DFT-HSE06 run on Al4NAs3 (Amm2) finished: average volume per atom = 19.2 Å3/atom
PET-OMAD-S+D3(BJ) (machine-learned potential) run on V2O5 (P-1) finished: average volume per atom = 12.4 Å3/atom; vs observed: V2O5 (Pmmn): volume 12.91 Å³/atom (diffraction)
DFT-PBEsol run on TaRuPtCu (Pmmm) finished: average volume per atom = 14.2 Å3/atom
r2SCAN+D4 run on Ga3AlN3Sb (Cm), -2.4% biaxial strain in the (001) plane finished: average volume per atom = 14.1 Å3/atom
PBEsol0 run on NaAgLiSb (P6_3mc), biaxially strained by -0.5% in the (0001) plane finished: average volume per atom = 21.1 Å3/atom
HISS run on Cu2MnZrSe4 (Fmm2) finished: average volume per atom = 24.2 Å3/atom
DFT-HSE06 run on BaIrGeO6 (P312) (remark: not the ground state) finished: average volume per atom = 14.5 Å3/atom
DFT-r2SCAN run on Sr2Hf3O8 (C2/m), at 4.5 gigapascals finished: average volume per atom = 14.6 Å3/atom
DFT-PBEsol run on ScInN2 (R-3m), +0.8% biaxial strain in the (0001) plane finished: average volume per atom = 12.0 Å3/atom
DFT-r2SCAN run on NbTi2RuN4 (P3m1) finished: average volume per atom = 10.1 Å3/atom
r2SCAN+rVV10 run on FeGa3 (P4_2/mnm) finished: average volume per atom = 15.4 Å3/atom; vs observed: volume 16.12 Å³/atom (diffraction)
DFT-r2SCAN run on Ta9SnPb2 (C2/m) finished: average volume per atom = 18.9 Å3/atom
optB88-vdW run on Ti2WAl (P4/mmm) finished: average volume per atom = 16.2 Å3/atom
r2SCAN-L run on B4N3P (Cm) finished: average volume per atom = 7.3 Å3/atom
DFT-HSE06 run on CdSbO2I (P2_1/m) finished: average volume per atom = 21.1 Å3/atom
WC run on KAlPH (P6_3mc) finished: average volume per atom = 20.0 Å3/atom
DFT (LDA) run on Rh5Zn (P4/mmm), +1.6% biaxial strain in the (001) plane finished: average volume per atom = 13.4 Å3/atom
DFT-HSE06 run on TiAg2Al (Fm-3m) finished: average volume per atom = 16.5 Å3/atom
DFT-HSE06 run on NbVAu2 (P4/mmm), -1.5% biaxial strain in the (110) plane finished: average volume per atom = 16.1 Å3/atom
SCAN+rVV10 run on NaIn2I3 (Immm), biaxially strained by -3% in the (010) plane finished: average volume per atom = 36.5 Å3/atom
MACE-MPA-0+D3(BJ) (machine-learned potential) run on ordered In0.5Al0.5GaS3 (Cm) finished: average volume per atom = 20.1 Å3/atom
DFT-PBEsol run on WZ GaAs, biaxially strained by -3% in the (11-20) plane finished: average volume per atom = 22.1 Å3/atom; vs observed: unstrained GaAs (F-43m): volume 22.59 Å³/atom (diffraction)
optB88-vdW run on ZrVSn (P4/nmm) finished: average volume per atom = 19.6 Å3/atom
PET-MAD-S 1.6 (machine-learned potential) run on Sr5MgO6 (C2/m) finished: average volume per atom = 15.9 Å3/atom